Simulation summary

hexagonal La2O3 [P-3m1], (0001) surface, 12.1 Å film / WC / VBM depth below vacuum: 5.42 eV
SnSi$_{3}$ [#187], point defect In$_\text{Si}$ (next to 4 Si), 1 in 24 / DFT (PBE) (remark: doubtful) / energy of substitution: 0.48 eV
α-quartz SiO$_{2}$ [#154] / DFT-LDA (remark: doubtful: it includes the strain energy of another functional's geometry) / formation energy from the elements: -3.14 eV per atom [experiment: formation enthalpy = -910.6 kJ/mol (298.15 K, CODATA key value)]
BaSrIn$_{2}$O$_{5}$ [#9], point defect Y$_\text{Ba}$, 1 in 4 / PET-MAD-S 1.6 (machine-learned potential) / energy of substitution: -1.09 eV
GeSi$_{15}$ [#8], point defect Al$_\text{Si}$ (site 3 of 15), 1 in 45 / WC (remark: doubtful: it includes the strain energy of another functional's geometry) / energy of substitution: 0.59 eV
BiSb$_{3}$S$_{3}$Te$_{3}$, point defect V$_\text{S}^{×}$ (next to 1 Bi and 2 Sb) in a sheet, 20-atom cell, from the pure elements / PET-OMat-S+D3(BJ) (machine-learned potential) / formation energy E$_{f}$: 1.33 eV
SrScSi$_{4}$(1 0 0) surface [#119], 8.4 Å film / DFT-LDA (remark: doubtful: it includes the strain energy of another functional's geometry) / surface energy per unit area: 0.86 J m-2
BiSbSe2I2 [P21/m] / PET-OMat-S+D3(BJ) (machine-learned potential) / arithmetic mean of the Voigt and Reuss shear moduli: 8.89 GPa / polycrystalline Young's modulus (Hill): 23.24 GPa / Poisson's ratio (Voigt–Reuss–Hill average): 0.307
Ti$_{2}$MoAl [#225] / DFT (PBE) / electronic DOS in a window of about ±0.4 eV centered on the Fermi energy: 0.672 states/eV per atom
AgAu$_{2}$ [#71] / MACE-MPA-0 (machine-learned potential) / average volume per atom: 18.0 A^3/atom
In4PAsSb2 [Pm] / PBE+D3 / average volume per atom: 31.6 A^3/atom
TlSe-type TlInS$_{2}$(1 0 0) surface [#140], 11.6 Å film / r2SCAN+rVV10 / electron affinity: 4.72 eV
zinc-blende GaSb [#216] / PBE0@PBE / calculated VBM–CBM gap: 1.60 eV [experiment: band gap = 0.67 eV (298 K)]
L11 PtAg [#166] / PET-MAD-S 1.6 (machine-learned potential) / average volume per atom: 16.1 A^3/atom
NbW$_{3}$S$_{4}$Se$_{4}$ [#156], point defect P$_\text{Se}$ (site 2 of 4), 25% P / DFT (PBE) (remark: doubtful: the average over energy may be far from the value at the Fermi level itself, and can even change the other way) / electronic DOS in a window of about ±0.4 eV centered on the Fermi energy: 0.222 states/eV per atom
Sr2TiTaO6 [I4/m] / DFT (PBEsol) / unit-cell edge length a: 5.588 Å / lattice parameter c: 7.950 Å
KCuMnS2 [I-4m2], (100) surface, 7.8 Å film / DFT (PBEsol) / net magnetic moment μ: 1.00 μB/atom
wurtzite ZnSe(10$\bar{1}$0) surface [#186], 13.8 Å film / GLLB-SC / calculated VBM–CBM gap: 2.90 eV [experiment: bulk ZnSe (wurtzite, P63mc): band gap = 2.83 eV (300 K)]
Ga$_{4}$AlAs$_{5}$(11$\bar{2}$0) surface [#160], 4.1 Å film / r2SCAN meta-GGA / VBM depth below vacuum: 5.56 eV
t-ZrO$_{2}$, point defect Nb$_\text{Zr}$, 1 in 8 / DFT (PBEsol) / total spin moment per cell: 1 Bohr magnetons / largest on-site spin moment: 0.706 Bohr magnetons
beta-InGaO$_{3}$, point defect Zn$_\text{Ga}$, 25% Zn / r2SCAN+rVV10 / total spin moment per cell: 1 Bohr magnetons / largest on-site spin moment: 0.220 Bohr magnetons
BaSrTiSnO6 [F-43m] / DFT-LDA / static relative permittivity: 38.1
rock-salt RbH [Fm-3m], (110) surface, 12.6 Å film / r2SCAN+rVV10 / calculated lowest direct band-gap energy E$_{dir}$: 3.121 eV [experiment: bulk RbH (Fm-3m): band gap = 4.91 eV (powder, optical transmission)]
3R-MoS$_{2}$ [#160] / PBE+D3(BJ) / average electron effective mass: 0.62 m_e [experiment: MoS2 (P63/mmc): electron mass = 0.85 m_e (approximate, electron-doped surface layer, density of order 1e13 cm-2, ARPES)]
MgCuSn [#216] / DFT (PBE) / electronic DOS in a window of about ±0.4 eV centered on the Fermi energy: 0.334 states/eV per atom
C15 MgZn$_{2}$, point defect Sc$_\text{Mg}$, 1 in 8 / SCAN / electronic DOS in a window of about ±0.4 eV centered on the Fermi energy: 0.293 states/eV per atom
Li3N [P6/mmm], neutral Li vacancy (6-fold site), 32-atom cell, N-rich / r2SCAN meta-GGA (remark: doubtful: it includes the strain energy of another functional's geometry) / formation energy E$_{f}$: 0.85 eV
2H-SiC(10$\bar{1}$0) surface, 13.3 Å film, hydrogen-capped / HSE06@PBE / VBM depth below vacuum: 5.54 eV
HgS [#154], point defect Bi$_\text{S}$, 1 in 12 / MACE-MPA-0 (machine-learned potential) / energy of substitution: 0.79 eV
NaAg$_{2}$Cu$_{3}$Cl$_{6}$ [#157] / GFN1-xTB (tight binding) / average electron effective mass: 0.56 m_e
SnO2 [P63mc], sheet, 2 layers / PET-MAD-S 1.6+D3(BJ) (machine-learned potential) / cleavage energy E$_{cl}$: 0.35 J m-2
TaMoS$_{4}$ [#187], point defect P$_\text{S}$ (next to 3 Mo), 1 in 16 / PBE+D3(BJ) / unit-cell edge length a: 3.237 Å / lattice parameter c: 11.85 Å / ⟨d⟩ from the doped site to its 3 NNs: 2.421 Å / volumetric strain based on volume per atom: -0.608 %